{"formula": "Ca3Cu2", "sg": "Immm", "xc": "HSE06", "lowest zone-centre optic mode frequency (negative when imaginary) [cm^-1]": 67.58}
{"formula": "ScAl2Si", "sg": "I-4m2", "xc": "PBEsol", "lowest zone-centre optic mode frequency (negative when imaginary) [cm^-1]": 141.2, "300 K lattice-scattering resistivity in the basal plane [uOhm cm]": 12.65, "phonon-limited resistivity along the c axis at 300 K [uOhm cm]": 13.39, "electron-phonon coupling constant λ": 0.298, "electron mean free path at 300 K [nm]": 11.42}
{"formula": "CdO", "sg": "I4/m", "case": "+1.2% uniaxial strain along [100]", "xc": "r2SCAN", "lowest zone-centre optic mode frequency (negative when imaginary) [cm^-1]": 35.77}
{"formula": "Al6WO12", "sg": "R-3", "case": "external pressure of 2 GPa", "xc": "PBEsol", "lowest zone-centre optic mode frequency (negative when imaginary) [cm^-1]": 188.2, "relative permittivity εr (electronic contribution, averaged over directions)": 4.293, "n∞ (orientational average)": 2.072, "signed birefringence (nε − nω)": -0.040}
{"formula": "hexagonal zinc telluride", "sg": "P6_3mc", "case": "biaxially strained by -0.75% in the (10-10) plane", "xc": "PBEsol", "lowest zone-centre optic mode frequency (negative when imaginary) [cm^-1]": 38.22, "lattice thermal conductivity at 300 K, averaged over x, y and z [W/(m K)]": 17.34, "basal-plane (⊥ c) lattice thermal conductivity at T = 300 K [W/(m K)]": 17.12, "c-axis lattice thermal conductivity at 300 K [W/(m K)]": 17.79, "isotopically pure lattice thermal conductivity κ_pure at 300 K, averaged over x, y and z [W/(m K)]": 18.01, "measured": "unstrained ZnTe (F-43m): thermal conductivity 18 W/(m K) (300 K), thermal conductivity 0.18 W/(cm K) (300 K, lattice part)"}
{"formula": "HfRuRhGa", "sg": "F-43m", "case": "biaxially strained by +1.5% in the (001) plane", "xc": "PBEsol", "lowest zone-centre optic mode frequency (negative when imaginary) [cm^-1]": 163.5}
{"formula": "InGaAsSb", "sg": "Pmm2", "case": "ε_[100] = -4.5%, uniaxial", "xc": "MACE-MPA-0+D3(BJ) (machine-learned potential)", "lowest zone-centre optic mode frequency (negative when imaginary) [cm^-1]": 30.56}
{"formula": "ZrVBi", "sg": "I4/mmm", "xc": "HSE06", "lowest zone-centre optic mode frequency (negative when imaginary) [cm^-1]": 78.00}
{"formula": "HfTaIn4", "sg": "P4/mmm", "case": "biaxially strained by +2% in the (001) plane", "xc": "MACE-MPA-0 (machine-learned potential)", "lowest zone-centre optic mode frequency (negative when imaginary) [cm^-1]": 52.36}
{"formula": "LaCuOS", "sg": "P4/nmm", "xc": "PET-OMAD-S (machine-learned potential)", "lowest zone-centre optic mode frequency (negative when imaginary) [cm^-1]": -36.78}
{"formula": "V3N", "sg": "P6322", "xc": "PBEsol", "lowest zone-centre optic mode frequency (negative when imaginary) [cm^-1]": 108.7}
{"formula": "NbPt2Al3", "sg": "P4/mmm", "xc": "PBEsol", "lowest zone-centre optic mode frequency (negative when imaginary) [cm^-1]": 53.52}
{"formula": "Hf2TiS4Se2", "sg": "P3m1", "xc": "r²SCAN+D3(BJ)", "lowest zone-centre optic mode frequency (negative when imaginary) [cm^-1]": 19.69}
{"formula": "SrAg2SiTe4", "sg": "I222", "xc": "PET-OMat-S (machine-learned potential)", "lowest zone-centre optic mode frequency (negative when imaginary) [cm^-1]": 13.57}
{"formula": "Zr2AuAs4", "sg": "P-4m2", "case": "using the Zr2CuAs4 cell parameters", "xc": "PET-OMat-S (machine-learned potential)", "lowest zone-centre optic mode frequency (negative when imaginary) [cm^-1]": 56.98}
{"formula": "GaAlSb2S6", "sg": "R3m", "xc": "rVV10", "lowest zone-centre optic mode frequency (negative when imaginary) [cm^-1]": -34.41}
{"formula": "La2ZrTiGe2", "sg": "Immm", "xc": "r2SCAN", "lowest zone-centre optic mode frequency (negative when imaginary) [cm^-1]": 65.89}
{"formula": "Cd3ZnSeTe3", "sg": "R3m", "case": "biaxially strained by -0.75% in the (10-10) plane", "xc": "r2SCAN", "lowest zone-centre optic mode frequency (negative when imaginary) [cm^-1]": 23.52}
{"formula": "K2TeBr4I2", "sg": "I4/m", "xc": "HSE06", "lowest zone-centre optic mode frequency (negative when imaginary) [cm^-1]": 12.71}
{"formula": "Ge6SiC", "sg": "P3m1", "xc": "PET-OMAD-S (machine-learned potential)", "lowest zone-centre optic mode frequency (negative when imaginary) [cm^-1]": 48.25}
{"formula": "hcp Cd", "sg": "P63/mmc", "xc": "PET-OMat-S (machine-learned potential)", "remark": "doubtful: it relaxed to a cell whose proportions differ from the given one's by over 8%", "lowest zone-centre optic mode frequency (negative when imaginary) [cm^-1]": 35.00}
{"formula": "Li2BaS2", "sg": "P-3m1", "xc": "PBEsol", "lowest zone-centre optic mode frequency (negative when imaginary) [cm^-1]": 128.9, "lattice thermal conductivity at 300 K, averaged over x, y and z [W/(m K)]": 3.586, "basal-plane (⊥ c) lattice thermal conductivity at T = 300 K [W/(m K)]": 3.272, "c-axis lattice thermal conductivity at 300 K [W/(m K)]": 4.213, "isotopically pure lattice thermal conductivity κ_pure at 300 K, averaged over x, y and z [W/(m K)]": 3.609}
{"formula": "Ir7Sn", "sg": "Fm-3m", "xc": "PBEsol", "lowest zone-centre optic mode frequency (negative when imaginary) [cm^-1]": 90.21, "electron-phonon coupling constant λ": 0.373, "electron mean free path at 300 K [nm]": 7.431}
{"formula": "TaGaF6", "sg": "Fm-3m", "xc": "PBEsol", "lowest zone-centre optic mode frequency (negative when imaginary) [cm^-1]": -33.41, "relative permittivity εr (electronic contribution, averaged over directions)": 2.163, "n∞ (orientational average)": 1.471, "signed birefringence (nε − nω)": 0.000}
{"formula": "gallium sesquioxide (Ga2O3)", "sg": "R-3", "case": "external pressure of 9 GPa", "xc": "r2SCAN", "lowest zone-centre optic mode frequency (negative when imaginary) [cm^-1]": 141.0, "relative permittivity εr (electronic contribution, averaged over directions)": 3.795, "n∞ (orientational average)": 1.948, "measured": "Ga2O3 (C2/m) at ambient pressure: refractive index 1.92 (at 589 nm); Ga2O3 (β, C2/m) at ambient pressure: electronic permittivity 3.57"}
{"formula": "B4NP3", "sg": "P3m1", "xc": "PBEsol", "lowest zone-centre optic mode frequency (negative when imaginary) [cm^-1]": 153.1}
{"formula": "Ca2MgY", "sg": "P4mm", "xc": "PET-OMAD-S (machine-learned potential)", "lowest zone-centre optic mode frequency (negative when imaginary) [cm^-1]": 98.72}
{"formula": "Sr3Bi2", "sg": "P-3m1", "xc": "PBEsol", "lowest zone-centre optic mode frequency (negative when imaginary) [cm^-1]": 55.48}
{"formula": "Mo2GaC MAX phase", "sg": "P63/mmc", "xc": "r2SCAN", "lowest zone-centre optic mode frequency (negative when imaginary) [cm^-1]": 80.58}
{"formula": "Au2CuSn", "sg": "R3m", "case": "biaxially strained by -1.5% in the (10-10) plane", "xc": "SevenNet-0 (machine-learned potential)", "lowest zone-centre optic mode frequency (negative when imaginary) [cm^-1]": 55.19}
{"formula": "AlB2N3", "sg": "Cmc2_1", "case": "external pressure of 4 GPa", "xc": "r2SCAN", "lowest zone-centre optic mode frequency (negative when imaginary) [cm^-1]": 221.7, "lattice thermal conductivity at 300 K, averaged over x, y and z [W/(m K)]": 125.8, "isotopically pure lattice thermal conductivity κ_pure at 300 K, averaged over x, y and z [W/(m K)]": 132.3}
{"formula": "MoCl6", "sg": "P-31m", "xc": "LDA", "lowest zone-centre optic mode frequency (negative when imaginary) [cm^-1]": 75.00}